First-principles data

Formula	Space group	System	Method	V/N [Å3/atom]	measured
Ag₂Se₃Sn	No. 36	-3% equibiaxial strain in (001)	r2SCAN	27	-
Cs₄CuRbSb₂	No. 166	-	PET-MAD-S 1.6 (machine-learned potential)	43	-
YSc6InN8	C2/m	-	PET-OMat-S+D3(BJ) (machine-learned potential)	12	-
B2 nickel monoaluminide	-	-	optB88-vdW	12	volume = 11.96 Å³/atom (diffraction)
Rb2TiWN4	I-4	-1% biaxial strain in the (001) plane	PET-OMat-S (machine-learned potential)	19	-
CuLa₃PbS₇	No. 173	-	PBEsol	23	-
Al₅H₉	No. 107	-	rev-vdW-DF2	18	-
AsC₂SeTi₄	No. 187	-	GAM	13	-
MoCl3	Pm-3m	at 1 GPa	SCAN	27	MoCl3 (C2/c) at ambient pressure: volume = 22.32 Å³/atom (diffraction)
ordered In₀.₅Al₀.₅As	No. 156	-1% equibiaxial strain in (112̄0)	r2SCAN	25	-
Ba3Sr3Pb2SbGe3	C2	+1% biaxial strain in the (010) plane	PBEsol	34	-
Ga₄In₂PSb₅	No. 156	-	r2SCAN	29	-
InKSe	No. 63	-	r2SCAN	32	-
Cl₄Cu₂Mn	No. 82	-	HSE06	24	-
tetragonal pentamolybdenum trisilicide	No. 140	-	PET-OMat-S (machine-learned potential)	14	volume = 14.17 Å³/atom (diffraction)
Ba₂HfO₈Pb₄	No. 139	at a pressure of 6 GPa	PBEsol	18	-
Cu₅Hg	No. 38	-	r2SCAN	13	-
O₂RbTm	No. 166	-	MACE-MPA-0 (machine-learned potential)	17	volume = 16.57 Å³/atom (diffraction)
TaNbNi3	P4mm	-	PET-OMat-S (machine-learned potential)	14	-
Ag₆InNi₃Sb	No. 8	[010] axis strained uniaxially by +1%	HSE06	16	-
Cu₂O₄Y	No. 88	-1.5% equibiaxial strain in (001)	r2SCAN	11	-
beta-WB	Cmcm	-	PET-OMAD-S (machine-learned potential)	10	WB (I41/amd): volume = 10.27 Å³/atom (diffraction)
CrGeRh₂	No. 139	-	MACE-MPA-0 (machine-learned potential)	14	-
HfTiIr4Zn2	I4mm	-	r2SCAN	15	-